Q: What does PBEsol+DMFT give for tetragonal Al₃FeRu₄ (P4/mmm) (-2.25% uniaxial deformation along [001], cell otherwise fixed)?
A: The calculated band gap is 0.00 eV.

Q: What does r²SCAN give for rhombohedral GaSc₃Mg₂O₈ (R-3m)?
A: The volume is 11.6 Å³/atom.

Task: estimate the PET-OMat-S (machine-learned potential) result for tetragonal RuNiSrGe₂ (I-4m2) (-1.6% isotropic strain within the (100) plane).
Answer: energy relative to the unstrained cell 4.054 meV/atom and mean in-plane stress, positive in tension -2.225 GPa

Q: What does r²SCAN give for V4Mo3Ni (P4/mmm)?
A: The density of states within about 0.2 eV of the Fermi level is 0.817 states/eV per atom, the spin polarisation near the Fermi level is 19.77 % and the largest spin moment on one atom is 0.723 μB.

Q: What does PET-OMat-S (machine-learned potential) give for monoclinic FePtP₂ (P2₁/m)?
A: The bulk modulus is 180 GPa.

Task: estimate the GGA-PBEsol result for tetragonal FeSbO₄ (I4₁md) (remark: doubtful).
Answer: energy of formation -1.35 eV/atom

Task: estimate the r²SCAN result for orthorhombic Rh₅Ta₃ (Cmmm) (+2.4% isotropic strain within the (010) plane).
Answer: density of states within about 0.2 eV of the Fermi level 0.772 states/eV per atom and mean in-plane stress, positive in tension 8.060 GPa

Task: estimate the LDA result for rhombohedral ZnS₂C₂Te₆F₆ (R-3).
Answer: density of states within about 0.4 eV of the Fermi level 0.284 states/eV per atom

Task: estimate the LDA result for beta-cristobalite SiO₂ (I-42d).
Answer: calculated smallest direct gap 5.640 eV
As measured, SiO2 (P42/mnm) has an optical gap of 8.75 eV (single crystal, 290 K, optical absorption threshold).

Q: What does HSE give for Fe6C3N2 (R-3m) (at 6 GPa)?
A: The density of states within about 0.4 eV of the Fermi level is 0.251 states/eV per atom.

Q: What does HSE give for triclinic C₆H₂₈N₆S₆Sn₂ (P-1)?
A: The calculated smallest direct gap is 3.993 eV.

Task: estimate the GGA-PBEsol result for tetragonal Cu₃FeHf₄ (P4/mmm).
Answer: bulk modulus 148 GPa

Q: What does GGA-PBEsol give for hexagonal AuScCd (P-62m)?
A: The lowest optical phonon at the zone centre (negative if imaginary) is 65.08 cm⁻¹.

Task: estimate the GGA-PBEsol result for CO2 (P6222).
Answer: mean electron mass 1.18 m_e

Q: What does SOGGA11 give for C6Cl2As2S4 (P21/c)?
A: The density of states within about 0.4 eV of the Fermi level is 0.097 states/eV per atom.

Task: estimate the PET-OMAD-S (machine-learned potential) result for tetragonal In₂Cu₉Ge (P4/mmm).
Answer: volume 13.2 Å³/atom